Simulation summary

We ran PET-MAD-S 1.6 (machine-learned potential) on Cu1 Ga1 Si1 (P4/nmm) (-4.5% biaxial strain in (001), no Poisson relaxation) and found that its E_strain is 46.78 meV per atom and its average in-plane stress (tensile positive) is -11.97 GPa. When Co2 Mn1 Ni4 Ru1 (Pmm2) is calculated with PET-OMat-S (machine-learned potential), the average volume per atom is 11 Å³/atom. When Na2SiO3 (Cmc21) (+2.4% biaxial strain in the (010) plane) is calculated with PBEsol+D3, the average volume per atom is 13 Å³/atom. When unstrained Na2SiO3 (Cmc21) is measured, the volume is 12.58 Å³/atom (diffraction). When C3 Sn1 (P-4m2) is calculated with PBE, the formation energy per atom is 1.5 eV atom⁻¹. When Hf1 O8 Ti2 Zr1 (P2) is calculated with r²SCAN, the conduction-band effective mass is 2.40 m0. When SnSi3C4 (P-43m) (-3.6% uniaxial strain along [111], other dimensions held) is calculated with LDA, the static dielectric constant ε_0 is 11. When cubic Laves phase Au₂Na (constrained to the Au₂Pb lattice) is calculated with LDA, the density of states within about 0.2 eV of the Fermi energy is 0.257 states/eV per atom. When SrAl2SnO6 (I-42m) is calculated with PBEsol, the conduction-band effective mass is 0.31 m0. When PdWSe4 (P2/m) is calculated with r2SCAN+rVV10 (remark: doubtful: it includes the strain energy of another functional's geometry), the formation energy per atom is -0.2 eV atom⁻¹. When SnSTe (P21/m) (+1% biaxial strain in the (010) plane) is calculated with PBE+D3(BJ), the average volume per atom is 27 Å³/atom. We ran r²SCAN on As1 B1 In1 P1 (P3m1) (+1.6% biaxial strain in (10-10), no Poisson relaxation) and found that its density of states within about 0.2 eV of the Fermi energy is 0.035 states/eV per atom. When SiGe (P-3m1) (+2.4% biaxial strain in the (0001) plane) is calculated with PET-OMat-S (machine-learned potential), the average volume per atom is 23 Å³/atom. When B2 C3 Th3 (P2/m) (uniaxially strained by +2% along [001], zero transverse strain) is calculated with PBEsol, the density of states within about 0.2 eV of the Fermi energy is 0.370 states/eV per atom, the E_strain is 6.796 meV per atom and the uniaxial stress (tension positive) is 6.860 GPa. When Zn2InAl3O8 (Cm) (-1% uniaxial strain along [100]) is calculated with PBE, the cell parameter a is 17.09 angstrom, the lattice constant b is 3.187 angstrom, the lattice parameter c is 5.563 angstrom, the mass density is 5.012 g cm⁻³, the average nearest-neighbor distance ⟨d_NN⟩ is 1.924 angstrom and the min. O–1NN distance is 1.832 angstrom. We ran PBEsol+D3(BJ) on S (P3₂21) and found that its average volume per atom is 21 Å³/atom. Experiment gives S (Fddd) a volume of 25.52 Å³/atom (diffraction). We ran MS2 on O3 Pb1 Sn1 (Pm-3m) (constrained to the PbTiO₃ lattice) and found that its theoretical min. direct gap is 3.006 eV. In experiments on unstrained O3 Pb1 Sn1 (Fd-3m), the band gap is 2.8 eV (powder, UV-vis diffuse reflectance).